DFT results

Measurements on BP (F-43m) at ambient pressure find a shear modulus of 157 GPa (polycrystal, derived from nanoindentation modulus and X-ray bulk modulus) and a Young's modulus of 324 GPa. According to LDA, wurtzite BP (space group P6₃mc) (16 GPa) has a Hill shear modulus of 184.9 GPa, a Young's modulus (Voigt–Reuss–Hill average) of 438.7 GPa, a C11 of 512.5 GPa, a C12 of 111.9 GPa and a C13 of 65.78 GPa. According to PET-OMAD-S (machine-learned potential), YCo₂B₂ (space group I4/mmm) (remark: without LO-TO splitting) has a top zone-centre optical mode of 600 cm^-1. According to PBEsol, TiCu (space group P4/nmm) (constrained to the TiAu lattice) has a ρ0λ within the basal plane of 11.29 10⁻¹⁶ Ω m² and an out-of-plane (c-axis) ρλ product of 19.18 10⁻¹⁶ Ω m². At the PBE level, ScGaN₂ (space group R3m) (constrained to the ScInN₂ lattice) shows a CBM effective mass of 0.17 m_0.